Computed values

We ran SOGGA11 on Ag substituting for Cu in Sc4IrCu2Al in R-3m (1 in 8) and found that its D(E) averaged from about 0.4 eV below to about 0.4 eV above E_F is 0.612 states/eV per atom. When a neutral Sn interstitial in MgYSn2 in I4/mmm (36-atom cell) is calculated with r2SCAN+rVV10, the D(E) averaged from about 0.4 eV below to about 0.4 eV above E_F is 0.430 states/eV per atom. When InAl4PAs4 in Imm2 is calculated with DFT-HSE06, the theoretical width of the largest electronic gap close to E_F is 1.991 eV and the theoretical occupied-unoccupied gap is 1.991 eV. We ran optPBE-vdW on neutral H_i in Zr3ZnIn2 in P4/mmm (24-atom cell, from the pure elements) (remark: doubtful: it includes the strain energy of another functional's geometry) and found that its formation energy E_f is 0.3 eV. When NiB in I41/amd is calculated with MACE-MPA-0 (machine-learned potential), the atomic volume is 8 Å³ per atom. As measured, NiB (Cmcm) has a volume of 8.02 Å³/atom (diffraction). We ran vdW-DF3-opt2 on the (10-11) surface of SrOs2O6 in P-31m (10.2 Å film) and found that its work function is 4.7 eV. When the (100) face of Cd2ZnTe3 in C2 (6.7 Å film) is calculated with bond-order (force field), the surface formation energy is 0.6 J/m^2. When ordered CdSe0.5Te0.5 in I-42d is calculated with DFT-HSE06, the theoretical band-gap energy is 1.4 eV. We ran GAM on NiAg7Al8 in Pm-3m and found that its atomic volume is 16 Å³ per atom. We ran DD-r2SCANH on MgPb5S2Se4 in P-1 and found that its theoretical width of the largest electronic gap close to E_F is 1.186 eV and its theoretical occupied-unoccupied gap is 1.186 eV. When NbNi2 in I4/mmm is calculated with DFT-PBEsol, the D(E) averaged from about 0.2 eV below to about 0.2 eV above E_F is 0.584 states/eV per atom, the mean Fermi velocity ⟨v_F⟩ is 3.404 10⁵ m/s, the Voigt–Reuss–Hill shear modulus is 67.12 GPa, the Young's modulus E in the Hill approximation is 182.9 GPa, the single-crystal elastic constant C11 is 264.1 GPa and the single-crystal elastic constant C12 is 230.5 GPa. When Zn substituting for Ga (site 2 of 2) in CaGa4O7 in C2/c (1 in 8) is calculated with MACE-MPA-0 (machine-learned potential), the ΔE_sub is 2.4 eV.